| formula | symmetry | case | theory | result | expt. |
|---|---|---|---|---|---|
| NiPdPtMn | Pmmm, #47 | +5.4% shear deformation between [001] and [100] | LDA | theoretical bandgap energy 0.00 eV | - |
| Nb5ZrN6 | P-6m2, #187 | - | vdW-DF2 | theoretical bandgap energy 0.00 eV | - |
| ZnCd3Se4 | Pm, #6 | - | Stillinger-Weber (force field) | V/N 26.4 Å³/atom | - |
| Ni | Fm-3m | - | WC | magnetic moment per atom 0.63 μB per atom | saturation moment per atom = 0.6043 μB |
| CdHg2ZnS4 | Amm2 | +3% biaxial strain in the (100) plane | PBEsol | longest S bond length in the first coordination shell 2.593 angstrom; (100) out-of-plane strain -2.829 % | - |
| zinc-blende CdTe | F-43m, #216 | - | PBE+D3(BJ) | V/N 34.9 Å³/atom | volume = 34.01 Å³/atom (diffraction) |
| NaYZr2O6 | Amm2 | - | PET-OMat-S (machine-learned potential) | V/N 14.3 Å³/atom | - |
| B4P2AsSb | Cm | - | r2SCAN | V/N 13.7 Å³/atom | - |